DFT results

rutile tin(IV) oxide (P42/mnm, tetragonal), +1.6% uniaxial strain along [110], other dimensions held
functional: PET-OMat-S (machine-learned potential)
lowest optical phonon frequency at Γ (imaginary shown as negative): -40.34 cm⁻¹

CoPd2Ni (P4/mmm)
functional: SevenNet-l3i5 (machine-learned potential)
average volume per atom: 13.4 Å^3/atom

Rh2PtCoAl4 (R-3m, rhombohedral)
functional: OFR2
ΔEf: -0.90 eV per atom

ScAl3B8 (P6/mmm)
functional: PBEsol
average volume per atom: 8.7 Å^3/atom

MoWOF8 (Cm, monoclinic)
functional: vdW-DF-C09
remark: doubtful: the cells may be in different spin or electronic states, so their differences needn't come from the stated change
ΔEf: -2.60 eV per atom

Nb2Si3C5 (P3m1, trigonal)
functional: OFR2
average volume per atom: 11.9 Å^3/atom

PbS2 (I4/mcm)
functional: LDA
ΔEf: -0.51 eV per atom

InGaTe2 (Cm)
functional: LDA
average volume per atom: 27.8 Å^3/atom

germanium disulphide (Pnnm, orthorhombic)
functional: LDA
average volume per atom: 19.7 Å^3/atom
expt.: GeS2 (I-42d): volume 22.88 Å³/atom (diffraction)

PtZnIn (F-43m, cubic)
functional: HSE06
average volume per atom: 19.9 Å^3/atom

purple plague (gold dialuminide)
functional: r2SCAN
DOS within ~0.4 eV of EF: 0.326 states/eV per atom

Sc2AgGa3 (Pmm2, orthorhombic), at 12 GPa
functional: vdW-DF3-opt1
DOS within ~0.2 eV of EF: 0.544 states/eV per atom

spinel nickel orthogermanate, +2% biaxial strain in the (001) plane
functional: PBEsol0
computed energy gap: 4.39 eV

RuPtO4 (Cmmm, orthorhombic), +2.4% biaxial strain in the (001) plane
functional: r2SCAN
remark: without LO-TO splitting
highest optical phonon frequency at Γ: 681 cm⁻¹

germanium oxide (I-4, tetragonal)
functional: DD-PBE0
computed minimum vertical band gap: 7.910 eV
expt.: GeO2 (rutile, P42/mnm): band gap 4.68 eV (10 K, optical absorption)

2H-tungsten(IV) telluride, -1% uniaxial strain along [0001]
functional: r2SCAN+rVV10
average strain perpendicular to the loading direction: 0.069 %

Sn3S4Se2 (C2/m, monoclinic), -4.5% uniaxial strain along [010], other dimensions held
functional: HSE06+D3(BJ)
remark: without LO-TO splitting
highest optical phonon frequency at Γ: 354 cm⁻¹

PtZn2Cu (Cmmm)
functional: PET-OMat-S (machine-learned potential)
ΔEf: -0.33 eV per atom

Pb4SiGe3 (P3m1, trigonal)
functional: HSE06
computed energy gap: 0.00 eV

magnesium telluride (F-43m, cubic)
functional: r2SCAN+D4
average electronic part of the relative permittivity: 4.959
directionally averaged long-wavelength refractive index: 2.227
ne − no: 0.000

TaCuAl (Imma, orthorhombic)
functional: GAM
ΔEf: -0.26 eV per atom

Si2MoVN4 (P3m1, trigonal)
functional: r2SCAN
ΔEf: -0.56 eV per atom

molybdenum triboride (C2/m, monoclinic)
functional: PET-OMat-S (machine-learned potential)
bulk modulus B0: 272 GPa

Ca2Pt5AuAl4 (Cmmm, orthorhombic), +1.5% uniaxial strain along [001], other dimensions held
functional: r2SCAN
remark: without LO-TO splitting
highest optical phonon frequency at Γ: 402 cm⁻¹